Simulation summary

Calculations on TbMg<sub>6</sub>Ru (P4mm) with r2SCAN yield a volumetric mass density of 3.89 g/cm^3 and a density of states at the Fermi level of 0.41 per eV per atom.
With r2SCAN, we obtain for Hg<sub>2</sub>RhTaO<sub>6</sub> (R32) a volumetric mass density of 10.79 g/cm^3, a formation energy with respect to competing phases of 108 meV atom⁻¹ and an E<sub>coh</sub> of 4.54 eV/atom.
Calculations on Ti<sub>2</sub>Mn<sub>2</sub>AuAl (C2/m) with r2SCAN yield a cell volume per atom of 16.0 A^3/atom.
With PBE0, we obtain for Rb<sub>2</sub>NaOsO<sub>6</sub> (Fmm2) an E<sub>g</sub> (PBE0) of 3.41 eV.
With HSE06, we obtain for HgAu2SnTe4 (Pc) a computed E<sub>g</sub> of 1.39 eV.
With r2SCAN+U, we obtain for Ag<sub>3</sub>NiF<sub>6</sub> (P4/mmm) a maximum local magnetic moment of 1.71 μ_B, a μ_0M_s of 0.00 T and an energy of the lowest non-ferromagnetic order relative to the ferromagnetic state of -76 meV per magnetic atom.
With r2SCAN+rVV10, we obtain for Ti<sub>3</sub>Pt<sub>2</sub>Be (P2<sub>1</sub>/m) a ΔE<sub>f</sub> of -0.73 eV/atom.
Calculations on Cu<sub>2</sub>MnTe<sub>2</sub> (C2/m) with r2SCAN+rVV10 yield a ΔE<sub>f</sub> of -0.23 eV/atom.
Calculations on SrLa<sub>2</sub>Zn<sub>3</sub>Sn<sub>3</sub> (P6<sub>3</sub>/mcm) with r2SCAN yield a maximum local magnetic moment of 0.10 μ_B, a μ_0M_s of 0.04 T, a magnitude of the spin polarization at the Fermi level of 25 % and an energy of the lowest non-ferromagnetic order relative to the ferromagnetic state of 3 meV per magnetic atom.
Calculations on Li<sub>2</sub>MnF<sub>4</sub> (Cmmm) with PBE yield a magnetization M of 0.00 μ_B/atom.
With PBEsol+DMFT at 600 K with U = 7.5 eV, paramagnetic, we obtain for α-Sr2CrO4 (I4/mmm) (u: 7.5, double counting: following, kelvin: 600) a DMFT spectral gap in the paramagnetic state of 0.0 eV, a DMFT mass enhancement of 4.7, a γ<sub>DMFT</sub> per f.u. of 105.0 mJ/(mol K²), a largest dynamically screened local magnetic moment along a single axis in the paramagnetic phase (DMFT) of 1.9 μ_B and a largest DMFT instantaneous local moment m<sub>inst</sub> along the spin quantisation axis of 2.32 μ_B. Experiment gives Sr2CrO4 (I4/mmm) a band gap of 0.3 eV (film, in-plane optical conductivity).
With r2SCAN+rVV10, we obtain for Ba<sub>2</sub>HgAs<sub>2</sub> (Cmc2<sub>1</sub>) a volumetric mass density of 6.45 g/cm^3, a formation energy with respect to competing phases of -29 meV atom⁻¹ and an E<sub>coh</sub> of 3.36 eV/atom.
With r2SCAN+rVV10, we obtain for LiV2F7 (Immm) (remark: the magnetic order is undecided) a maximum local magnetic moment of 1.56 μ_B, a μ_0M_s of 0.46 T and an energy of the lowest non-ferromagnetic order relative to the ferromagnetic state of 1 meV per magnetic atom.
With r2SCAN+U, we obtain for Ra<sub>2</sub>NbWO<sub>6</sub> (Fm-3m) a μ_0M_s of 0.00 T.
With r2SCAN, we obtain for Li<sub>12</sub>O<sub>5</sub>(O<sub>2</sub>) (Pmmm) a volumetric mass density of 2.06 g/cm^3, a formation energy with respect to competing phases of 63 meV atom⁻¹ and an E<sub>coh</sub> of 3.87 eV/atom.
Calculations on Tl<sub>2</sub>Hg<sub>3</sub>S<sub>4</sub> (Ibam) with r2SCAN+rVV10 yield a volumetric mass density of 8.16 g/cm^3 and an E<sub>coh</sub> of 2.42 eV/atom.